DFT results

PET-OMat-S (machine-learned potential) predicts that Cu$_6$PtGa (No. 123) has a Voigt–Reuss–Hill shear modulus of 43.34 GPa, an E$_{VRH}$ of 118.4 GPa, an elastic stiffness c11 of 185.2 GPa, an elastic stiffness c12 of 119.9 GPa, an elastic stiffness c13 of 135.2 GPa and an elastic stiffness c33 of 170.1 GPa. MACE-MPA-0 (machine-learned potential) gives SnSi6C4Ge3 (R3m) a Voigt–Reuss–Hill shear modulus of 17.60 GPa, an E$_{VRH}$ of 49.73 GPa, an elastic stiffness c11 of 197.8 GPa, an elastic stiffness c12 of 76.78 GPa, an elastic stiffness c13 of 69.39 GPa and an elastic stiffness c33 of 95.37 GPa. MACE-MPA-0 (machine-learned potential) predicts that ScInAl$_2$S$_6$ (No. 146) has a Voigt–Reuss–Hill shear modulus of 34.11 GPa, an E$_{VRH}$ of 90.35 GPa, an elastic stiffness c11 of 136.1 GPa, an elastic stiffness c12 of 69.18 GPa, an elastic stiffness c13 of 55.90 GPa and an elastic stiffness c33 of 138.6 GPa. MACE-MPA-0 (machine-learned potential) gives cubic BaTiO3 (Pm-3m) (started as Pmmm) a Voigt–Reuss–Hill shear modulus of 104.8 GPa, an E$_{VRH}$ of 261.5 GPa, an elastic stiffness c11 of 285.3 GPa, an elastic stiffness c12 of 115.9 GPa, an elastic stiffness c44 of 120.9 GPa and a relative energy E$_{rel}$ (reference: Pm$\bar{3}$m structure) of 0.00 meV/atom. In the lab, it shows a Young's modulus of 120 GPa (cubic, ceramic, above Tc), a C11 of 214 GPa (cubic), a C12 of 140 GPa (cubic) and a C44 of 108 GPa (cubic, single crystal, paraelectric phase). In the lab, BaTiO3 (P4mm) shows a shear modulus of 38 GPa (ceramic, 298 K, about 99% dense, ultrasonic). PET-OMat-S (machine-learned potential) predicts that Au (No. 139) has a Voigt–Reuss–Hill shear modulus of 13.20 GPa, an E$_{VRH}$ of 38.37 GPa, an elastic stiffness c11 of 137.7 GPa, an elastic stiffness c12 of 136.9 GPa, an elastic stiffness c13 of 139.2 GPa and an elastic stiffness c33 of 147.3 GPa. Experiment gives Au (Fm-3m) a shear modulus of 27.8 GPa (298 K) and a Young's modulus of 74.5 GPa (electrodeposit). PET-MAD-S 1.6 (machine-learned potential) gives BaSb$_2$ (No. 191) a Voigt–Reuss–Hill shear modulus of 11.82 GPa, an E$_{VRH}$ of 31.88 GPa, an elastic stiffness c11 of 69.05 GPa, an elastic stiffness c12 of 52.31 GPa, an elastic stiffness c13 of 10.59 GPa and an elastic stiffness c33 of 51.02 GPa. PET-MAD-S 1.6 (machine-learned potential) gives CdZnW$_2$O$_8$ (No. 3) a Voigt–Reuss–Hill shear modulus of 36.62 GPa, an E$_{VRH}$ of 100.7 GPa, a Poisson's ratio from the Hill-averaged bulk and shear moduli of 0.374, a longitudinal wave velocity of the polycrystalline aggregate of 4.797 km s⁻¹, a S-wave velocity of the polycrystalline material of 2.149 km s⁻¹ and a Debye temperature (elastic) of 317.4 K. PBEsol gives cubic K$_3$Bi a Voigt–Reuss–Hill shear modulus of 6.81 GPa, an E$_{VRH}$ of 17.39 GPa, an elastic stiffness c11 of 15.92 GPa, an elastic stiffness c12 of 11.52 GPa and an elastic stiffness c44 of 13.83 GPa. SevenNet-0 (machine-learned potential) predicts that PbSrSn$_2$O$_6$ (No. 123) has a Voigt–Reuss–Hill shear modulus of 78.87 GPa, an E$_{VRH}$ of 200.2 GPa, an elastic stiffness c11 of 270.3 GPa, an elastic stiffness c12 of 82.10 GPa, an elastic stiffness c13 of 81.43 GPa and an elastic stiffness c33 of 268.4 GPa. PET-OMAD-S (machine-learned potential) gives Rb4Br3Cl (Pm-3m) a Voigt–Reuss–Hill shear modulus of 7.36 GPa, an E$_{VRH}$ of 18.93 GPa, an elastic stiffness c11 of 34.16 GPa, an elastic stiffness c12 of 4.97 GPa and an elastic stiffness c44 of 4.48 GPa. MACE-MPA-0 (machine-learned potential) gives HfNb$_2$TiSi$_8$ (No. 38) a Voigt–Reuss–Hill shear modulus of 94.46 GPa and an E$_{VRH}$ of 238.2 GPa. PBE gives rock-salt InN (Fm-3m) (on the lattice of ZrN) a Voigt–Reuss–Hill shear modulus of 120.5 GPa, an E$_{VRH}$ of 307.0 GPa, an elastic stiffness c11 of 370.3 GPa, an elastic stiffness c12 of 153.8 GPa and an elastic stiffness c44 of 129.5 GPa. PBEsol gives BP (No. 166) a Voigt–Reuss–Hill shear modulus of 154.4 GPa, an E$_{VRH}$ of 352.1 GPa, an elastic stiffness c11 of 395.1 GPa, an elastic stiffness c12 of 67.65 GPa and an elastic stiffness c13 of 37.44 GPa. When BP (F-43m) is measured, the shear modulus is 136 GPa and the Young's modulus is 324 GPa. PBEsol gives zincblende GaAs a Voigt–Reuss–Hill shear modulus of 43.19 GPa, an E$_{VRH}$ of 107.3 GPa, an elastic stiffness c11 of 109.5 GPa, an elastic stiffness c12 of 49.35 GPa and an elastic stiffness c44 of 55.03 GPa. Measurements on it find a shear modulus of 46.6 GPa, a Young's modulus of 116 GPa, a C11 of 122.1 GPa (298 K), a C12 of 53.8 GPa (zincblende, 300 K, recommended value) and a C44 of 59.6 GPa (zincblende). PET-MAD-S 1.6 (machine-learned potential) predicts that Mg3Zn5Te8 (Pm) has a Voigt–Reuss–Hill shear modulus of 18.40 GPa, an E$_{VRH}$ of 48.11 GPa, an energy relative to the Pmm2 ordering with 54% unlike pairs of -1.828 meV/atom, a Poisson's ratio from the Hill-averaged bulk and shear moduli of 0.307, a longitudinal wave velocity of the polycrystalline aggregate of 3.692 km s⁻¹ and a S-wave velocity of the polycrystalline material of 1.947 km s⁻¹. PET-OMat-S (machine-learned potential) gives WSMoO9 (P2/m) a Voigt–Reuss–Hill shear modulus of 118.7 GPa and an E$_{VRH}$ of 283.5 GPa. PET-OMAD-S (machine-learned potential) gives Y$_3$Sc$_2$InAs$_6$ (No. 156) a Voigt–Reuss–Hill shear modulus of 40.82 GPa, an E$_{VRH}$ of 104.4 GPa, an elastic stiffness c11 of 136.5 GPa, an elastic stiffness c12 of 46.37 GPa, an elastic stiffness c13 of 55.08 GPa and an elastic stiffness c33 of 121.3 GPa. EAM (force field) predicts that PtCu2Al (Cmmm) (remark: doubtful: it relaxed to a cell whose proportions differ from the given one's by over 8%) has a Voigt–Reuss–Hill shear modulus of 37.86 GPa, an E$_{VRH}$ of 103.3 GPa, a Poisson's ratio from the Hill-averaged bulk and shear moduli of 0.365, a longitudinal wave velocity of the polycrystalline aggregate of 4.025 km s⁻¹, a S-wave velocity of the polycrystalline material of 1.858 km s⁻¹ and a Debye temperature (elastic) of 263.5 K. PET-OMAD-S (machine-learned potential) gives K$_3$W$_4$O$_{12}$ (No. 229) a Voigt–Reuss–Hill shear modulus of 127.2 GPa, an E$_{VRH}$ of 319.4 GPa, an elastic stiffness c11 of 491.3 GPa, an elastic stiffness c12 of 80.36 GPa, an elastic stiffness c44 of 91.36 GPa and a Poisson's ratio from the Hill-averaged bulk and shear moduli of 0.255. LDA predicts that InAl$_2$As$_3$ (No. 119) has a Voigt–Reuss–Hill shear modulus of 36.79 GPa, an E$_{VRH}$ of 94.07 GPa, an elastic stiffness c11 of 128.1 GPa, an elastic stiffness c12 of 31.37 GPa and an elastic stiffness c13 of 54.34 GPa. SevenNet-0 (machine-learned potential) gives Ni$_3$Ir (No. 25) a Voigt–Reuss–Hill shear modulus of 70.43 GPa, an E$_{VRH}$ of 192.8 GPa, a Poisson's ratio from the Hill-averaged bulk and shear moduli of 0.369, a longitudinal wave velocity of the polycrystalline aggregate of 5.134 km s⁻¹, a S-wave velocity of the polycrystalline material of 2.341 km s⁻¹ and a Debye temperature (elastic) of 344.1 K. PBE+D3(BJ) predicts that In2O3 (Fdd2) has a Voigt–Reuss–Hill shear modulus of 55.91 GPa and an E$_{VRH}$ of 147.1 GPa. As measured, In2O3 (phase not stated) has a Young's modulus of 160.03 GPa (film, 298 K, crystallised by plasma bombardment at -800 V bias, on glass, 30 nm indentation depth, nanoindentation). MACE-MPA-0 (machine-learned potential) predicts that PbSi$_2$N$_4$ (No. 6) has a Voigt–Reuss–Hill shear modulus of 51.44 GPa and an E$_{VRH}$ of 137.8 GPa. PET-OMAD-S (machine-learned potential) predicts that PtAg2Cu3 (Cm) has a Voigt–Reuss–Hill shear modulus of 48.95 GPa and an E$_{VRH}$ of 132.8 GPa. PBEsol gives CsRbCa$_2$I$_6$ (No. 123) (fixed CsRbPb$_2$I$_6$ cell) a Voigt–Reuss–Hill shear modulus of 6.62 GPa, an E$_{VRH}$ of 16.61 GPa, an elastic stiffness c11 of 25.57 GPa, an elastic stiffness c12 of 4.15 GPa and an elastic stiffness c13 of 4.10 GPa. PET-MAD-S 1.6 (machine-learned potential) predicts that Zr2AuCuSi4 (P-4m2) has a Voigt–Reuss–Hill shear modulus of 76.29 GPa, an E$_{VRH}$ of 189.4 GPa, an elastic stiffness c11 of 212.8 GPa, an elastic stiffness c12 of 85.73 GPa, an elastic stiffness c13 of 85.29 GPa and an elastic stiffness c33 of 167.5 GPa. Stillinger-Weber (force field) gives Cd4SSeTe2 (Pm) a Voigt–Reuss–Hill shear modulus of 25.26 GPa, an E$_{VRH}$ of 64.50 GPa, a Poisson's ratio from the Hill-averaged bulk and shear moduli of 0.277, a longitudinal wave velocity of the polycrystalline aggregate of 3.803 km s⁻¹, a S-wave velocity of the polycrystalline material of 2.113 km s⁻¹ and a Debye temperature (elastic) of 225.7 K. LDA predicts that BaSrW$_2$O$_8$ (No. 82) has a Voigt–Reuss–Hill shear modulus of 30.40 GPa, an E$_{VRH}$ of 80.76 GPa, an elastic stiffness c11 of 122.7 GPa, an elastic stiffness c12 of 78.98 GPa and an elastic stiffness c13 of 53.55 GPa. PBE+D3(BJ) gives cubic CsPbI$_3$ a Voigt–Reuss–Hill shear modulus of 8.08 GPa, an E$_{VRH}$ of 21.02 GPa, an elastic stiffness c11 of 42.55 GPa, an elastic stiffness c12 of 5.04 GPa and an elastic stiffness c44 of 4.23 GPa. PBE gives CsRbAu$_2$ (No. 225) a Voigt–Reuss–Hill shear modulus of 6.09 GPa, an E$_{VRH}$ of 15.42 GPa, an elastic stiffness c11 of 20.06 GPa, an elastic stiffness c12 of 6.51 GPa and an elastic stiffness c44 of 5.67 GPa. SevenNet-0 (machine-learned potential) gives Zn6S2SeTe3 (Cm) a Voigt–Reuss–Hill shear modulus of 16.48 GPa and an E$_{VRH}$ of 44.62 GPa. EAM (force field) predicts that CoAg$_2$Al$_5$ (No. 164) (remark: doubtful: it relaxed to a cell whose proportions differ from the given one's by over 8%) has a Voigt–Reuss–Hill shear modulus of 32.23 GPa, an E$_{VRH}$ of 87.22 GPa, an elastic stiffness c11 of 171.5 GPa, an elastic stiffness c12 of 92.17 GPa, an elastic stiffness c13 of 67.52 GPa and an elastic stiffness c33 of 119.2 GPa.